Simulation summary

According to r2SCAN+rVV10, cubic Nb6PtAg (Pm-3, no. 200) has a heat of formation of -0.13 eV/atom.

According to r²SCAN, Sn3Ge3Se4Te2 (Cm) has a heat of formation of -0.23 eV/atom.

According to r²SCAN, rhombohedral ordered Ga0.5Al0.5N (R3m, no. 160) (+2% biaxial strain in the (0001) plane, other dimensions held) has a nearest-neighbor distance averaged over all atoms of 1.923 Å, a minimum distance from N to its nearest neighbors of 1.895 Å and a maximum first-shell N–neighbour separation r_max of 1.975 Å.

At the sX-LDA level, tetragonal La2PtO2 (I4/mmm, no. 139) shows a calculated lowest direct bandgap of 1.345 eV.

At the PET-OMAD-S+D3(BJ) (machine-learned potential) level, MgTiRhAl (F-43m) shows a volume per atom of 14.5 Å^3/atom.

According to sX-LDA, hexagonal aluminum monosulfide (AlS) (P63/mmc, no. 194) has a calculated band gap of 1.87 eV.

At the r²SCAN level, tetragonal Mg3PdZn2 (P4/mmm, no. 123) shows an a-axis lattice constant of 3.221 Å, a c-axis length of 9.688 Å, a mass density of 5.124 g/cm3 and a nearest-neighbor distance averaged over all atoms of 2.774 Å.

At the MACE-MPA-0 (machine-learned potential) level, monoclinic Sn7S2Se2Te3 (C2/m, no. 12) (remark: without LO-TO splitting) shows a top zone-centre optical mode of 172 1/cm.

At the r²SCAN level, tetragonal Sc2GaAlN4 (P4/mmm, no. 123) (+1.2% biaxial strain in the (001) plane) shows a strain energy of 3.705 meV/atom and a ⟨σ∥⟩ (tension positive) of 4.820 GPa.

At the r²SCAN level, Ta5Ru3 (Cmmm) shows a density of electronic states g(E) within roughly 0.2 eV on either side of the Fermi level of 0.556 states/eV per atom.

According to HSE, monoclinic Fr2Tl2I3Br (Pm, no. 6) (-2% uniaxial strain along [001]) has a minimum optical phonon frequency ω_min at the Γ point (imaginary modes negative) of 10.77 1/cm.

According to GGA-PBEsol, orthorhombic Y2Pd2Ge (Immm, no. 71) has a B0 of 110 GPa.

According to GGA-PBEsol, monoclinic indium(III) oxide (In2O3) (C2/m, no. 12) (+3% uniaxial strain along [100]) has a minimum optical phonon frequency ω_min at the Γ point (imaginary modes negative) of 64.23 1/cm.

At the LDA+SOC level, L12 Ni3Ge (-1.5% biaxial strain in the (111) plane) (remark: doubtful: the average over energy may be far from the value at the Fermi level itself, and can even change the other way) shows a density of electronic states g(E) within roughly 0.2 eV on either side of the Fermi level of 0.577 states/eV per atom.

At the r2SCAN+D3(BJ) level, rhombohedral CuSCO3F3 (R-3, no. 148) shows a volume per atom of 12.3 Å^3/atom.

At the GGA-PBEsol level, MnP-type ZrTe (Pnma) shows an a-axis lattice constant of 7.337 Å, a b-axis lattice constant of 3.730 Å, a c-axis length of 6.935 Å, a mass density of 7.657 g/cm3 and a nearest-neighbor distance averaged over all atoms of 2.855 Å. As measured, it has a = 7.391, b = 3.772, c = 6.943 Å (293 K, diffraction, on the paper's own axes).

According to HSE, pyrite-type lead(IV) oxide has a heat of formation of -0.69 eV/atom. Experimentally, PbO2 (tetragonal, P42/mnm) has a formation enthalpy of -277.4 kJ/mol (298 K).

At the r2SCAN+rVV10 level, γ''-NbNi3 shows a volume per atom of 11.9 Å^3/atom. In experiments on it, the volume is 12.14 Å³/atom (diffraction).

According to PET-OMat-S (machine-learned potential), hexagonal CuAl (P6/mmm, no. 191) has a heat of formation of -0.13 eV/atom. When CuAl (η2, C2/m) is measured, the formation enthalpy is -39.9 kJ/mol.

At the HSE level, triclinic Sn2Ge2Te3Se5 (P1, no. 1) (remark: doubtful: it includes the strain energy of another functional's geometry) shows a ΔH_mix relative to SnGeSe4 (P-42c) and SnGeTe4 (P-42c) of 5.530 meV/atom.

At the LDA level, Ag2AlInSeS3 (P1) shows a directional harmonic mean hole mass ⟨1/mh*⟩⁻¹ of 0.417 mₑ.

At the HSE level, hexagonal YPdP (P63/mmc, no. 194) (+3% biaxial strain in the (0001) plane) shows a minimum optical phonon frequency ω_min at the Γ point (imaginary modes negative) of -55.98 1/cm.

At the r²SCAN level, LaHfP2 (R-3m) (on the lattice of SrHfP2) shows a density of electronic states g(E) within roughly 0.2 eV on either side of the Fermi level of 0.370 states/eV per atom, a mean magnitude of the group velocity on the Fermi surface of 6.606 10⁵ m/s, a free-carrier plasma energy averaged over all directions of 4.725 eV, a ħω_p,ab of 4.834 eV, a c-axis Drude plasma frequency of 4.499 eV and a ρ0λ averaged over transport directions of 16.10 10⁻¹⁶ Ω m².

At the GGA-PBEsol level, tetragonal Zr2TiAuN (P4/mmm, no. 123) (remark: without LO-TO splitting) shows a top zone-centre optical mode of 655 1/cm.